How well do first-principles methods describe LiInW2O8 (C2/c)?

Volume
- expt.: 11.47 Å³/atom (293 K, diffraction)
- calculated, PET-OMat-S (machine-learned potential): 12.13 Å³/atom
- calculated, r2SCANh: 11.38 Å³/atom
- calculated, HSE06 hybrid DFT: 11.62 Å³/atom
- calculated, r2SCAN meta-GGA: 11.53 Å³/atom
- calculated, DFT (PBEsol): 11.54 Å³/atom

Density
- expt.: 7.42 g/cm³ (X-ray density, X-ray diffraction)
- expt.: 7.31 g/cm³ (single crystal)
- calculated, r2SCAN meta-GGA: 7.41 g/cm³
- calculated, HSE06 hybrid DFT: 7.36 g/cm³
- calculated, DFT (PBEsol): 7.401 g/cm³
- calculated, r2SCANh: 7.51 g/cm³